Computed values

## NaBTiO4 in I-4, no. 82
r2SCAN+D3(BJ)-ATM results
atomic volume: 12.5 Å^3/atom

## TlNbOBr4 in C2, no. 5
rVV10 results
atomic volume: 27.5 Å^3/atom

## In5GaNP4As in R3, no. 146
HSE06 results
atomic volume: 23.2 Å^3/atom

## Sc8Bi3SbS4 in Fmm2
PBEsol results
atomic volume: 21.5 Å^3/atom

## alpha-cristobalite GeO2 in P41212
r2SCAN results
atomic volume: 14.7 Å^3/atom
experimental value: GeO2 (P42/mnm): volume = 9.23 Å³/atom (diffraction)

## CuCd2InSe4 in Cm, no. 8
PBEsol results
atomic volume: 26.0 Å^3/atom

## Co6BSnPb in F-43m
PBEsol results
atomic volume: 11.8 Å^3/atom

## TiWRu3Co2Ni in I212121
r2SCAN results
atomic volume: 12.8 Å^3/atom

## ScTaS4 in P2/m, no. 10
vdW-DF results
atomic volume: 23.0 Å^3/atom

## Ta3NbZn12 in P-6m2
SevenNet-l3i5 (machine-learned potential) results
atomic volume: 15.9 Å^3/atom

## ordered Sn0.5Ge0.5Se2 in P-42c, no. 112
r2SCAN+D3(BJ) results
atomic volume: 28.5 Å^3/atom

## ordered Cd0.25Hg0.75Te in Amm2, no. 38
MS-PBEl results
atomic volume: 37.4 Å^3/atom

## Sr2Cu3S5 in Immm, no. 71
PBEsol results
atomic volume: 19.7 Å^3/atom

## PdGe3P2 in P1, no. 1
r2SCAN results
atomic volume: 18.7 Å^3/atom

## Al6PAs5 in C2, no. 5
r2SCAN results
atomic volume: 22.5 Å^3/atom

## MoAlN2 in P3m1, no. 156
SevenNet-l3i5 (machine-learned potential) results
atomic volume: 11.5 Å^3/atom

## ordered HfAl2.5Ga0.5 in C222, no. 21
MACE-MPA-0 (machine-learned potential) results
atomic volume: 16.8 Å^3/atom

## Ag8Si3GeS12 in P1, no. 1
SevenNet-l3i5 (machine-learned potential) results
atomic volume: 22.4 Å^3/atom

## BaMo3Te3 in P63/m
PET-OMat-S (machine-learned potential) results
atomic volume: 27.0 Å^3/atom

## KAgF6 in R-3m, no. 166
SevenNet-l3i5+D3(BJ) (machine-learned potential) results
atomic volume: 15.0 Å^3/atom

## Pd2Ga2Al in P-3m1
PBEsol results
atomic volume: 15.9 Å^3/atom

## MnFeCo4Pd2Ni8 in Fmmm, no. 69
PBEsol results
atomic volume: 11.1 Å^3/atom

## In8Se5S3 in Cm
r2SCAN+D3(BJ) results
atomic volume: 28.5 Å^3/atom

## TlHClBr in Cm, no. 8
PBEsol results
atomic volume: 34.6 Å^3/atom